DFT results

Task: estimate the HISS result for Li3NbSe3Te (R3m).
Answer: calculated electronic band gap 3.1 eV

Task: estimate the HSE06 hybrid DFT result for Re9C2N (P-62m).
Answer: calculated electronic band gap 0.0 eV

Q: What does DFT-LDA give for BaAl (Pm-3m)?
A: The calculated electronic band gap is 0.0 eV.

Q: What does HSE06 hybrid DFT give for Li2PtO3 (C2/m)?
A: The calculated electronic band gap is 3.7 eV.
In experiments on it, the band gap is 2.3 eV (UV-visible reflectance).

Q: What does HSE06 hybrid DFT give for Na8SeS3 (Pm-3m)?
A: The calculated electronic band gap is 3.4 eV.

Q: What does r2SCAN meta-GGA give for ordered In0.75Ga0.25P0.5Sb0.5 (C2/m) (cell parameters taken from In3GaAs2Sb2)?
A: The calculated electronic band gap is 0.0 eV.

Q: What does DD-RSH-CAM give for BaCdOPo (P6_3mc) (ε_biax = +2.25% in the (10-10) plane, all other strains zero) (remark: doubtful: the k-mesh, or the interpolation on it, may be too coarse)?
A: The calculated electronic band gap is 1.4 eV.

Q: What does r²SCAN0 give for Na3MoO3F3 (R3) ((0001) plane strained biaxially by -1.5%)?
A: The calculated electronic band gap is 6.6 eV.

Task: estimate the mBEEF result for Mg3ZnSTe3 (R3m).
Answer: calculated electronic band gap 2.4 eV

Task: estimate the HSE06 hybrid DFT result for Ir2CuAl (P4/mmm).
Answer: calculated electronic band gap 0.0 eV

Q: What does HSE06 hybrid DFT give for ordered Hf0.5Zr0.5TaGe (I4mm) ([110] axis strained uniaxially by -0.5%)?
A: The calculated electronic band gap is 0.0 eV.

Q: What does HSE06 hybrid DFT give for Zr2Sb (I4/mmm)?
A: The calculated electronic band gap is 0.0 eV.

Q: What does HSE06 hybrid DFT give for ordered In0.5Ga0.5Te0.5S2.5 (P1)?
A: The calculated electronic band gap is 2.8 eV.

Task: estimate the HISS result for Ta2Si3C4Ge (R3m) (at 6 GPa).
Answer: calculated electronic band gap 0.0 eV

Q: What does B3LYP give for MgTe (F-43m)?
A: The calculated electronic band gap is 3.7 eV.
When it is measured, the band gap is 3.6 eV.

Task: estimate the HSE06 hybrid DFT result for Sc4C3 (I-43d).
Answer: calculated electronic band gap 1.0 eV